DFT results

scandium orthoaluminate (ScAlO3) (Cm, no. 8) by PBEsol → volume 10.4 Å³ per atom [experimental value: ScAlO3 (Pnma): volume = 9.30 Å³/atom (293 K, diffraction)]
Mo3VS7Se (Cm), neutral S vacancy (site 4 of 7), 24-atom cell, from the pure elements by r²SCAN+rVV10 (remark: doubtful: it includes the strain energy of another functional's geometry) → E_f 3.29 eV
Sn2Si7C (P1, no. 1), neutral Si-site vacancy (site 1 of 7), supercell size: 30 atoms, reference: pure elements by PET-OMat-S (machine-learned potential) → E_f 1.60 eV
CdInAlO4 (R3m) by PBE (remark: without LO-TO splitting) → highest phonon wavenumber at q = 0 (without LO–TO splitting) 649 1/cm
Zr3Ta3Mo2Si4 (Amm2, no. 38), W on the Mo site (next to 1 Mo, 4 Si, 6 Ta and 4 Zr), substituted fraction x = 1/4 by SCAN → density of electronic states g(E) within roughly 0.4 eV on either side of the Fermi level 0.596 states/eV per atom
lithium iodate (LiIO3) (P3, no. 143), Sn on the I site, substituted fraction x = 1/6 by PBEsol → theoretical max. energy gap near EF 2.390 eV, theoretical occupied-unoccupied gap 0.000 eV [experimental value: undoped LiIO3 (P63): band gap = 4.43 eV (experimental indirect gap at room temperature)]
(11-20) MgCdSe2 surface (P3m1, no. 156), 8.5 Å thick by LDA → theoretical energy gap 2.10 eV
Sn2Si3GeN8 (Pm, no. 6), neutral Sn self-interstitial, supercell size: 28 atoms, reference: pure elements by PET-OMat-S (machine-learned potential) → E_f 3.29 eV
Pt5Rh3 (I4/mmm), neutral Pt vacancy (next to 8 Pt and 4 Rh), 32-atom cell by r²SCAN → density of electronic states g(E) within roughly 0.4 eV on either side of the Fermi level 1.489 states/eV per atom
HgSn3 (P63/mmc), (0001) surface, 8.2 Å film by r²SCAN → electron work function 3.84 eV
MnFe2Co (Imm2, no. 44) by r²SCAN (remark: doubtful: it includes the strain energy of another functional's geometry) → formation enthalpy 0.01 eV per atom
Ta3NbV2N6 (P321) by PET-OMAD-S (machine-learned potential) → Hill-averaged shear modulus GH 166.7 GPa, E_VRH 420.6 GPa, single-crystal elastic constant C11 476.7 GPa, single-crystal elastic constant C12 226.4 GPa, single-crystal elastic constant C13 150.7 GPa, single-crystal elastic constant C33 639.9 GPa
Al5InAs5P (Cm, no. 8) by MACE-MPA-0+D3(BJ) (machine-learned potential) → formation enthalpy -0.40 eV per atom
VNbS4 (Pm) by LDA → density of electronic states g(E) within roughly 0.2 eV on either side of the Fermi level 0.953 states/eV per atom, largest atomic spin magnetic moment 0.006 μB
(100) HfTiN surface (Pmn21, no. 31), 7.9 Å thick by PBE → electron work function 3.22 eV
Li4H8O4IBr2Cl (Pm, no. 6) by PBEsol → volume 12.5 Å³ per atom
rutile ZnF2 (P42/mnm), (001) surface, 4.7 Å film by PBEsol → surface energy σ 0.79 J/m^2
Ag3Cu3Sn2 (Pmm2) by PBEsol → density of electronic states g(E) within roughly 0.4 eV on either side of the Fermi level 0.267 states/eV per atom
gallium sesquitelluride (Ga2Te3) (R-3m, no. 166), (11-20) surface plane, 8.1 Å thick by RPBE → valence band maximum below the vacuum level 4.82 eV
TaTi2Se6 (C2/m, no. 12) by r²SCAN+SOC → theoretical energy gap 0.00 eV
(001) ReSTe surface (F-43m, no. 216), 5.0 Å thick by PBE → electron work function 4.73 eV
Si2GeC (P-4m2, no. 115) by LDA → volume 14.6 Å³ per atom
Sc2AlN3 (Immm), neutral N vacancy (site 1 of 2), 30-atom cell, from the pure elements by PET-OMat-S (machine-learned potential) → E_f 3.51 eV
Zn2SSe (P63mc), (10-10) surface, 6.8 Å film by HSEsol → valence band maximum below the vacuum level 6.39 eV
(010) SnSiO4 surface (Cmmm, no. 65), 12.8 Å thick by LDA → surface energy σ 1.47 J/m^2
Ge3Si3N8 (P-6, no. 174), neutral N-site vacancy (next to 3 Si), supercell size: 28 atoms, reference: pure elements by PET-OMat-S+D3(BJ) (machine-learned potential) → E_f 4.75 eV
BaCa3Zn2N4 (Amm2, no. 38) by PBE → unit-cell edge length a 5.325 angstrom, unit-cell parameter b 5.383 angstrom, c-axis length 12.71 angstrom
(110) Cs2PtH3F3 surface (Fmm2, no. 42), 9.3 Å thick by PBEsol → valence band maximum below the vacuum level 5.49 eV
(110) FeNi2 surface (I4/mmm, no. 139), 7.1 Å thick by AM05 → electron work function 4.36 eV
NbMoS2Se2 (P-6m2, no. 187), neutral antisite Se on the Mo sublattice, 24 atoms per supercell by PBE → density of electronic states g(E) within roughly 0.4 eV on either side of the Fermi level 0.567 states/eV per atom
(11-20) PtCuAl4 surface (R-3m, no. 166), 8.2 Å thick by optB88-vdW (remark: doubtful: it includes the strain energy of another functional's geometry) → surface energy σ 1.42 J/m^2
(11-20) Ga2CS surface (R3m, no. 160), 3.5 Å thick by PBE → valence band maximum below the vacuum level 5.44 eV